Calculated properties

Within r2SCAN meta-GGA, Y3RuCu2 (P4/mmm) is found to have a magnetic moment of 0.0 μB/atom.
Pb11MgSn4Te16 (Cm) was studied in HSEsol, where its magnetic moment equals 0.0 μB/atom.
Within r2SCAN meta-GGA, Sr3CuGa2 (C2/c) is found to have a formation energy of -0.3 eV/atom.
La4CuO7 (C2/m) was studied in r2SCAN+rVV10, where its shear modulus equals 58 GPa and its Young's modulus equals 152 GPa.
Rb2AgBiCl6 (Fm-3m) was studied in r2SCAN meta-GGA, where its holes' distance to the next band at their edge equals 0.75 eV.
Within DD-RSH-CAM with spin-orbit coupling, BiAuO2 (R-3m) is found to have a computed band gap of 1.7 eV.
Within r2SCAN+rVV10, Cs2HgGeTe4 (I-42m) is found to have a bulk modulus of 19 GPa.
The (110) surface of CdGeAsP (I212121) was studied in band alignment (HSE06, as a correction to r2SCAN+rVV10), where its limiting barrier from CdTe by HSE06 equals -0.41 eV, its barrier for holes from CdTe by HSE06 at the most stable face equals -0.41 eV and its barrier for electrons from CdTe by HSE06 at the most stable face equals -0.04 eV.
Within r2SCAN meta-GGA, the neutral V_B defect in LaB2O4F (Pbca) is found to have a change of the net moment by a vacancy of 1 μB.
Within r2SCAN+rVV10, the H_i defect in Mg3Te2Se (Cc) is found to have a binding energy of one added H atom of -1.87 eV, a volume that one added H atom takes up of 2.2 Å³ and a change of the cell's net moment with one H atom added of 1 μB.
Within r2SCAN meta-GGA, Mg5AgGa2 (Pbam) is found to have a density of 3.99 g/cm³, an energy above competing phases of 42 meV/atom, a cohesive energy of 2.27 eV/atom and a states at Fermi level of 0.34 per eV per atom.
The neutral V_O defect in Cd2UO5 (C2/c) was studied in r2SCAN meta-GGA, where its change of the net moment by a vacancy equals 2 μB.
The (001) surface plane of TmAgTe2 (P-421m) was studied in r2SCAN+rVV10 (remark: 4f levels left out), where its ionization potential equals 5.3 eV.
Within r2SCAN meta-GGA, the (100) surface plane of antiperovskite Ti3TlC is found to have an adsorption energy of H by r2SCAN of -0.901 eV.
Within r2SCAN meta-GGA, the (010) surface plane of ZrSnO4 (P2/c) is found to have a surface energy of 1.4 J/m2.
In the lab, CdTiO3 (R-3) shows a band gap of 4.0 eV (film, 151.04 nm, UV-Vis transmission). ilmenite-type cadmium titanate was studied in G0W0 with spin-orbit coupling, where its computed band gap equals 4.9 eV.
Within r2SCAN+rVV10, Ba2Mg17 (R-3m) is found to have a magnetic moment of 0.0 μB/atom.
Ba3P6O6N8 (P-3) was studied in derived from a search for surface states (r2SCAN) (remark: may differ on a face or cut of like energy), where its share of the crystal's semilocal gap that the face keeps equals 71 %.
The (001) surface plane of Sc3Te2S2 (C2/m) was studied in r2SCAN meta-GGA, where its work function equals 4.4 eV.
The (110) surface plane of cesium tetraperoxotantalate (I-42m) was studied in r2SCAN meta-GGA (remark: may be polar), where its surface energy equals 0.4 J/m2.
The (113) surface plane of MnNi2 (P4/mmm) (slab: large) was studied in the study of adsorption in BEEF-vdW (on RPBE's structures), where its spread of the adsorption energy of H over BEEF-vdW's ensemble equals 0.08 eV, its spread of the adsorption energy of N over BEEF-vdW's ensemble equals 0.27 eV and its spread of the adsorption energy of H less that of N over BEEF-vdW's ensemble equals 0.22 eV.
BaV4O9 (P2/c) was studied in HSE06 hybrid DFT, where its computed band gap equals 2.7 eV.
Within r2SCAN meta-GGA, Y3SiO (Pnma) is found to have an elongation of the equilibrium shape of 1.01, a flatness of the equilibrium shape of 1.04, a share of the equilibrium shape on its main form of face of 20 %, a mean surface energy of the equilibrium shape of 1.134 J/m², a formation energy of a 5 nm particle of -1.450 eV per atom and a sphericity of the equilibrium shape of 0.97.
Fe2Pd (Fd-3m) (double counting: fixed, kelvin: 600) was studied in r2SCAN+DMFT at 600 K with a fixed double counting, paramagnetic, where its paramagnet's gap by DMFT equals 0.0 eV, its paramagnet's largest lasting local moment along one axis by DMFT equals 2.07 μB and its largest instantaneous local moment along one axis by DMFT equals 2.50 μB.
Within RPBE, TaNb2W8 (C2/m) (remark: +0.51 eV and +0.89 eV on other faces) is found to have an adsorption energy of C by RPBE of 0.52 eV.
Within HSE06 hybrid DFT, NaNd3MnTi3O12 (P1) (remark: 4f moments left out) is found to have a magnetic moment of 0.0 μB/atom.
Within r2SCAN+rVV10, BiMgScSe4 (P2/m) is found to have a density of 5.76 g/cm³, an energy above competing phases of 85 meV/atom and a cohesive energy of 3.97 eV/atom.
Within r2SCAN+rVV10, In2GeS (I-42d) is found to have a bulk modulus of 54 GPa.
Experiment gives GeP (C2/m) a volume of 20.75 Å³/atom (90 K, diffraction). Within r2SCAN meta-GGA, germanium phosphide (P63/mmc) is found to have a volume of 23 Å³/atom.
Pt in dilute solid solution in Ti4CN3 (R-3m) was studied in r2SCAN meta-GGA, where its heat of solution of Pt equals 3.61 eV, its heat of solution of Pt at saturation equals 4.69 eV and its change of volume by one atom of Pt equals 15.3 Å³.
TiCo7 (Fm-3m) was studied in r2SCAN meta-GGA, where its computed band gap equals 0.0 eV.
V6ReGa (Pm-3) was studied in r2SCAN meta-GGA, where its bulk modulus equals 213 GPa.